According to rSCAN, cubic rubidium hexabromotellurate (with the lattice vectors of Cs2TeBr6) has a theoretical E_gap of 2.2 eV. Experiment gives unstrained Rb2TeBr6 (Fm-3m) an optical gap of 2.07 eV (powder, UV-visible absorption edge).
At the TM level, Sc2Sb (P4/nmm) shows a density of states within about 0.4 eV of the Fermi energy of 0.840 states/eV per atom.